1. AlCl₂CrO₂ [Pmm2]: rVV10 formation energy -2.1 eV per atom
2. Nb2HgCl6 [C2/m]: rVV10 bulk modulus 23 GPa
3. Al₃Co₄In₃Mn₂ [I4/mmm]: PBEsol transverse speed of sound in a polycrystal 2.876 km/s, elastic Debye temperature 401.5 K
4. brookite (titanium(IV) oxide), +4.5% shear deformation between [100] and [001]: rigid-ion Morse (force field) lowest optical phonon at the zone centre (negative if imaginary) 147.8 cm⁻¹
5. zinc-blende CdSe [F-43m], -3% uniaxial strain along [110]: bond-order (force field) volume 27 Å³ per atom; vs experiment: unstrained CdSe (P63mc): volume 28.05 Å³/atom (diffraction)
6. MgO₇Sb₂Zn [C2]: PBEsol+D3(BJ) (remark: doubtful: it includes the strain energy of another functional's geometry) formation energy -1.6 eV per atom
7. Sr2CaTe3 [P-3m1]: r2SCAN lowest optical phonon at the zone centre (negative if imaginary) 65.35 cm⁻¹, mean lattice thermal conductivity at 300 K 5.719 W/(m K), lattice thermal conductivity across the c axis at 300 K 5.617 W/(m K), lattice thermal conductivity along the c axis at 300 K 5.923 W/(m K), mean lattice thermal conductivity at 300 K with a single isotope of each element 5.895 W/(m K)
8. AsIn₂P [P2₁/m]: GFN1-xTB (tight binding) volume 28 Å³ per atom
9. Ge₅SSe₃Te [R3m]: vdW-DF-C09 hole mass (harmonic mean over directions) 0.362 m_e
10. O₆PbSSr [P312]: MACE-MPA-0+D3(BJ) (machine-learned potential) lowest optical phonon at the zone centre (negative if imaginary) 74.65 cm⁻¹
11. orthorhombic tungsten monophosphide, (001) plane strained biaxially by +3%: SCAN computed band gap 0.0 eV; vs experiment: unstrained WP (B31, Pnma): band gap 0 eV (a metal, no gap)
12. BaMg4Sn2Si [P4/mmm]: HSE06 formation energy -0.4 eV per atom
13. AlNi₂Sr [R-3m]: r2SCAN computed band gap 0.0 eV
14. CeCo₂MgP₂ [P-3m1]: r2SCAN formation energy -0.8 eV per atom
15. BGaNP [P3m1], (0001) plane strained biaxially by -2.4%: PBEsol (remark: without LO-TO splitting) highest zone-center phonon 911 cm⁻¹
16. NaMnCl3 [R-3], -1.5% biaxial strain in the (11-20) plane: PBEsol+DMFT largest lasting moment of a d shell in the paramagnet 4.878 μB, largest instantaneous moment of a d shell 4.890 μB
17. Ti2MnFePt4 [Cmmm]: HSE06 formation energy -0.9 eV per atom
18. CuLaS₃Sn [P2₁/m]: HSE06 (remark: doubtful: this method may have relaxed the cell to another structure than the given one) electron effective mass 0.83 electron masses
19. AgBaScSe₃ [Cmcm]: GAM formation energy -1.1 eV per atom
20. Ag2Cd2In2TeSe5 [P1]: HSE06 electron effective mass 0.09 electron masses
21. MnPdNi2 [P4/mmm]: WC density of states within about 0.2 eV of the Fermi level 0.986 states/eV per atom, mean Fermi velocity 2.816 10⁵ m/s, spin polarisation near the Fermi level -3.88 %, largest spin moment on one atom 3.440 μB
22. Bi₂In₃ [P-3m1], using the In₃Sb₂ cell parameters: SOGGA11 computed band gap 0.0 eV
23. As₆Ge₃HgZn₂ [C2]: SevenNet-0 (machine-learned potential) bulk modulus 55 GPa
24. As₂PbZn [R3m]: r2SCAN density of states within about 0.2 eV of the Fermi level 0.107 states/eV per atom
25. NaBO₂ (sodium metaborate) [Cmc2₁], [010] axis strained uniaxially by +1.5%: r2SCAN (remark: without LO-TO splitting) highest zone-center phonon 1464 cm⁻¹
26. Rb2SCl6 [Fm-3m], +0.5% uniaxial strain along [111]: r2SCAN lattice constant a 9.961 Å, density 2.794 g/cm³, mean distance to the nearest neighbour 2.597 Å, shortest distance from Rb to its first shell of neighbours 3.518 Å, longest distance from Rb to its first shell of neighbours 3.534 Å, mean transverse strain -0.107 %
27. GaB2P2Sb [P3m1], at 20 GPa: AK13 computed smallest direct gap 0.809 eV
28. Bi₄La₄Ni₃Pt [P-43m]: MACE-MPA-0 (machine-learned potential) volume 26 Å³ per atom
29. Al₈CdMgSr₂ [Immm]: PBEsol+D3(BJ) computed band gap 0.0 eV
30. Au₄LaSc₂Si₄Y [C2/m]: HSE06 computed band gap 0.0 eV
31. Mg₄PdTl [I422]: HSE12s+SOC density of states within about 0.2 eV of the Fermi level 0.300 states/eV per atom
32. CdPb₃Se₃Te [R3m]: r2SCAN hole mass (harmonic mean over directions) 0.304 m_e